| Compound | Symmetry | System | Functional | Result | measured |
|---|---|---|---|---|---|
| YSc3AlN5 | Cm | neutral N interstitial, 30-atom cell | r2SCAN | calculated HOMO-LUMO gap 0.000 eV | - |
| OsNaBa2O6 | Fm-3m, cubic | - | PBE | cell parameter a 8.356 Å | a = 8.281 Å (time-of-flight neutron powder diffraction) |
| galena (PbS) | Fm-3m | - | PBEsol | atomic volume 26.9 Å³/atom | volume 25.98 Å³/atom (200 K, diffraction) |
| VTiC2 | P4/mmm, tetragonal | (110)-oriented surface, 8.4 Å film | LDA | WF 4.30 eV | - |